Compound; Symmetry; Case; Functional; Remark; Result; lab value
TaRuRhGa; I-4m2; Zn substituting for Ga, 1 in 8; r²SCAN; -; density of states within about 0.4 eV of the Fermi level 0.305 states/eV per atom; -
TiAuZn2; P4/mmm, #123; -; SOGGA; -; density of states within about 0.4 eV of the Fermi level 0.844 states/eV per atom; -
Ag2Cu2Al; P3m1, #156; neutral V_Ag center (next to 6 Ag and 6 Cu), 40-atom simulation cell; SCAN+rVV10; -; density of states within about 0.4 eV of the Fermi level 0.273 states/eV per atom; -
AgP2VS6; -; 2D sheet; GGA-PBEsol; not the ground state; "density of states within about 0.4 eV of the Fermi level 0.303 states/eV per atom; spin polarisation near the Fermi level 20.25 %; largest spin moment on one atom 1.148 μB"; -
LaAg2Si2; I4/mmm, #139; Ga_Si center, 1 out of 10; GGA-PBEsol; -; density of states within about 0.4 eV of the Fermi level 0.286 states/eV per atom; -
Ag5Al3; P-4m2, #115; Ga_Al center (next to 8 Ag and 4 Al), 1 out of 12; r²SCAN-L; -; density of states within about 0.4 eV of the Fermi level 0.284 states/eV per atom; -
Hf4SiN3; P6_3/mmc, #194; neutral V_Hf center (6-fold site), 48-atom simulation cell; v2-sregTM; doubtful; density of states within about 0.4 eV of the Fermi level 0.267 states/eV per atom; -
Fe3Si; Fm-3m; -; r²SCAN+rVV10; -; "density of states within about 0.4 eV of the Fermi level 0.724 states/eV per atom; spin polarisation near the Fermi level -40.39 %; largest spin moment on one atom 2.651 μB"; ordered moment = 1.2 μB (for Fe)
Cu2NiGeS4; Fmm2, #42; -; r²SCAN; -; "density of states within about 0.4 eV of the Fermi level 0.467 states/eV per atom; spin polarisation near the Fermi level -35.14 %"; -
Fe3Co4Si; I4/mmm, #139; neutral V_Si center, 32-atom simulation cell; r²SCAN; -; "density of states within about 0.4 eV of the Fermi level 0.276 states/eV per atom; spin polarisation near the Fermi level 14.69 %; net spin moment of the cell 59.96 μB; largest spin moment on one atom 3.073 μB"; -
Ti15BiGa8N8; P3m1, #156; -; r²SCAN+SOC; -; density of states within about 0.4 eV of the Fermi level 0.455 states/eV per atom; -
La3Pd2CuAl3; P31m; -; HSE06; -; density of states within about 0.4 eV of the Fermi level 0.429 states/eV per atom; -